Computed values

When Y₂CuAl₃ (R-3m, no. 166) is calculated with r²SCAN, the bulk modulus is 86 GPa.

We ran r²SCAN on ordered In₀.₅Ga₀.₅N (I-42d, no. 122) and found that its bulk modulus is 166 GPa.

We ran r²SCAN on Ta₄GaSi (P4/mcc, no. 124) and found that its bulk modulus is 214 GPa.

We ran r2SCAN+rVV10 on SrSc₄Pt₅ (P4/mmm, no. 123) and found that its bulk modulus is 125 GPa.

When Ta₃In (P4/mmm, no. 123) is calculated with r2SCAN+rVV10, the bulk modulus is 176 GPa.

We ran r²SCAN on NiAs-type titanium monoantimonide (P6₃/mmc, no. 194) and found that its bulk modulus is 94 GPa.

We ran r²SCAN on Zr₂Ni₂Si₃ (C2/m, no. 12) and found that its bulk modulus is 143 GPa.

When GaSiO₃ (P-31m, no. 162) is calculated with r²SCAN, the bulk modulus is 159 GPa.

We ran r²SCAN on ZrCu2Zn (Fm-3m) and found that its bulk modulus is 137 GPa.

We ran r²SCAN on Sc₂CuAl₃ (R-3m, no. 166) and found that its bulk modulus is 101 GPa.

When melilite-type Ba₂MgGe₂O₇ is calculated with r²SCAN, the bulk modulus is 81 GPa.

When Tl₂ZrO₃ (Pnma, no. 62) is calculated with r²SCAN, the bulk modulus is 34 GPa.

We ran r²SCAN on La₃Ni₃Ga (Cmcm, no. 63) and found that its bulk modulus is 70 GPa.

We ran r²SCAN on Zr₄Co₂In₅ (P2/m, no. 10) and found that its bulk modulus is 100 GPa.

Experimentally, Mn3Ge (P63/mmc) has a bulk modulus of 65.9 GPa (hexagonal kagome, antiferromagnetic, single crystal, 300 K, resonant ultrasound spectroscopy). When hexagonal Mn₃Ge is calculated with r²SCAN, the bulk modulus is 70 GPa.

We ran r²SCAN on Hf₃Rh₂In₃ (P-62m, no. 189) and found that its bulk modulus is 135 GPa.

Measurements on ZnCr2O4 (Fd-3m) find a bulk modulus of 183.1 GPa (spinel). We ran r²SCAN on zincochromite (zinc chromite) and found that its bulk modulus is 200 GPa.

We ran r²SCAN on Pd2B (Pnnm) and found that its bulk modulus is 185 GPa.

When Mg₃MoO₆ (R-3, no. 148) is calculated with r²SCAN, the bulk modulus is 146 GPa.

We ran r²SCAN on Ca6In2O (Fm-3m) and found that its bulk modulus is 37 GPa.

When BaCu₂O₂ (I4₁/amd, no. 141) is calculated with r²SCAN, the bulk modulus is 76 GPa.

When sodium bismuth tetrafluoride (P4/mmm, no. 123) is calculated with r²SCAN, the bulk modulus is 67 GPa.

When Lu₂Se (P6₃/mmc, no. 194) is calculated with r²SCAN, the bulk modulus is 66 GPa.

In the lab, ZnTe (F-43m) shows a bulk modulus of 50.9 GPa. When zinc telluride is calculated with r2SCAN+rVV10, the bulk modulus is 52 GPa.